Calculated properties

DFT (PBEsol) run on D022 VPt3 in I4/mmm finished: formation enthalpy = -0.47 eV/atom [lab value: formation enthalpy = -110 kJ/mol, or -0.284 eV/atom (direct synthesis calorimetry at 1473 K)]
DFT (PBEsol) run on Ga₄HgSb₄Te in No. 160, +1% axial strain in the [11-20] direction finished: atomic volume = 29.8 Å3/atom